Benchmark for Cs2Sb4O11 (C2/m)

Volume: calculated: r2SCAN 16.23 Å³/atom; HSE06 16.2 Å³/atom | expt.: 15.99 Å³/atom (diffraction)